Computed values

PBEsol run on Ga4SbAs3 in P-43m finished: compression modulus = 63 GPa
PBEsol run on NiRu intermetallic in P4/mmm finished: DOS near E_F (about ±0.2 eV) = 1.298 states/eV per atom, average Fermi velocity = 3.922 10⁵ m/s, Voigt–Reuss–Hill shear modulus = 133.1 GPa, Hill-averaged Young's modulus = 346.1 GPa, elastic constant C11 = 443.1 GPa, elastic constant C12 = 214.5 GPa
optB86b-vdW run on rutile GeO2 in P4_2/mnm, (100)-plane biaxial strain: +3% finished: calculated electronic band gap = 1.1 eV [measured: unstrained GeO2 (rutile, P42/mnm): band gap = 4.68 eV]
PBEsol run on LiScS2 in R-3m finished: a-axis lattice constant = 3.650 Å, lattice parameter c = 18.03 Å, density ρ = 2.779 g/cc, nearest-neighbor distance averaged over all atoms = 2.574 Å, minimum distance from Li to its nearest neighbors = 2.618 Å, maximum distance from Li to its first-shell neighbors = 2.618 Å [measured: a = 3.687 Å (powder diffraction)]
r2SCAN run on zinc-blende GaP in F-43m finished: average electron effective mass = 0.30 mₑ [measured: electron mass = 0.25 m_e (n-type, cyclotron mass, B along [100], pulsed-field cyclotron resonance)]
LDA run on Cu in Fm-3m finished: DOS near E_F (about ±0.2 eV) = 0.296 states/eV per atom, average Fermi velocity = 10.98 10⁵ m/s, direction-averaged ω_p = 9.114 eV, ρ × λ (directional average) = 6.527 10⁻¹⁶ Ω m², Voigt–Reuss–Hill shear modulus = 70.57 GPa, Hill-averaged Young's modulus = 189.4 GPa [measured: plasma energy = 9.3 eV (optical constants), shear modulus = 45.5 GPa (polycrystal, 291 K, worked, oscillation method), Young's modulus = 124 GPa (bulk)]
r2SCAN run on tantalum niobium molybdenum carbide TaNbMoC2 in R3m (remark: without LO-TO splitting) finished: ω_max(Γ) = 625 cm⁻¹
PBE run on MgGeN2 in R3m (remark: doubtful: the gap is so narrow that the bands may be crossed or inverted) finished: calculated lowest direct band-gap energy E_dir = 0.022 eV [measured: MgGeN2 (Pna21): band gap = 4.28 eV (film, optical transmittance)]
r2SCAN run on cubic V3Si finished: average volume per atom = 13 Å3/atom [measured: volume = 13.24 Å³/atom (diffraction)]
PBEsol run on B3 AlP, [111] axis strained by +2%, remaining dimensions unchanged finished: E_strain = 4.166 meV atom⁻¹, uniaxial stress σ (positive in tension) = 3.244 GPa
r2SCAN run on TiMoN in I41md, on the lattice of TiMoC finished: out-of-plane (c-axis) ρλ product = 16.27 10⁻¹⁶ Ω m²
LDA run on In4P3As in R3m finished: formation energy = -0.2 eV/atom
LDA run on lanthanum lutetium vanadium oxide LaLuV2O8 in I-4m2 finished: average volume per atom = 13 Å3/atom
PBEsol run on chalcopyrite InAgTe2 (remark: doubtful: the gap is so narrow that the bands may be crossed or inverted) finished: calculated electronic band gap = 0.1 eV [measured: band gap = 0.96 eV]
r2SCAN run on AlB2-type HfB2, -0.8% strain applied along the [0001] axis finished: resistivity ρ at 300 K = 5 μΩ-cm [measured: unstrained HfB2 (hexagonal, P6/mmm): resistivity = 8.8 μΩ cm (298 K)]
SCAN run on WGeC2 in P-4m2 finished: formation energy = 0.8 eV/atom
RPBE run on AgAl intermetallic in I4_1/amd finished: DOS near E_F (about ±0.2 eV) = 0.362 states/eV per atom, average Fermi velocity = 10.49 10⁵ m/s
r2SCAN+rVV10 run on Ga3N2As in P3m1 finished: out-of-plane (c-axis) ρλ product = 91.61 10⁻¹⁶ Ω m²
GFN1-xTB (tight binding) run on wurtzite SiC, (0001)-plane biaxial strain: +3% finished: E_strain = 29.41 meV atom⁻¹, average in-plane stress (tensile positive) = 13.18 GPa
PBEsol run on fluorite CdF2 in Fm-3m, at 12 GPa (remark: without LO-TO splitting) finished: ω_max(Γ) = 357 cm⁻¹ [measured: CdF2 (Fm-3m) at ambient pressure: highest zone-centre phonon = 315 cm⁻¹ (300 K, Raman scattering)]
PBE0 run on cuprite (Cu2O), -1.5% (001) biaxial strain, out-of-plane dimension fixed finished: calculated lowest direct band-gap energy E_dir = 2.793 eV [measured: unstrained Cu2O (cuprite, Pn-3m): band gap = 2.17 eV]
PBEsol run on 4H-Ge in P6_3/mmc finished: elastic constant C44 = 39.41 GPa, ν_H = 0.217, empirical Vickers hardness estimate = 6.846 GPa, longitudinal acoustic velocity (polycrystalline average) = 4.869 km s⁻¹, speed of sound (shear waves, polycrystal) = 2.928 km s⁻¹, Θ_D (elastic) = 340.0 K [measured: Ge (Fd-3m): microindentation hardness = 7.8 GPa, longitudinal speed of sound = 5.18 km/s (293 K), transverse speed of sound = 3.26 km/s, Debye temperature = 360 K (approximate value); Ge (diamond cubic, Fd-3m): Poisson's ratio = 0.278 (125 to 375 K)]
PBEsol run on delafossite GaCuO2 finished: average volume per atom = 11 Å3/atom [measured: volume = 11.32 Å³/atom (diffraction)]
PET-OMat-S (machine-learned potential) run on HfTiCN in P4/mmm (remark: without LO-TO splitting) finished: ω_max(Γ) = 638 cm⁻¹
HSE06@PBE run on BaS3 in P-421m finished: calculated electronic band gap = 2.4 eV [measured: BaS3 (P-421m): band gap = 2.51 eV (nanostructure, diffuse reflectance)]
LDA run on rock-salt CsF in Fm-3m, at 2 GPa finished: harmonic average of the effective mass of holes over crystal directions = 1.594 mₑ
PET-OMAD-S (machine-learned potential) run on VWC in Pmn21 finished: compression modulus = 277 GPa
PBEsol run on beta-AlCo, (001)-plane biaxial strain: -1.5% finished: resistivity ρ at 300 K = 4 μΩ-cm [measured: unstrained AlCo (Pm-3m): resistivity = 14 μΩ cm (295 K)]
SCC-DFTB (tight binding) run on hexagonal diamond Si in P6_3/mmc, under an applied pressure of 8 GPa finished: harmonic average of the effective mass of holes over crystal directions = 0.261 mₑ [measured: Si (phase not stated) at ambient pressure: hole mass = 0.16 m_e (lowest hole mass)]
PET-OMAD-S (machine-learned potential) run on Li2IBr in P4/mmm (remark: doubtful: the cell and its end members may not have kept one structure) finished: formation energy referenced to the Fm-3m phases of LiBr and LiI = 26.20 meV atom⁻¹
revPBE run on D022 NbAl3 in I4/mmm finished: DOS near E_F (about ±0.2 eV) = 0.130 states/eV per atom
r2SCAN run on Cs2SnBr4Cl2 in I4/mmm finished: calculated electronic band gap = 2.0 eV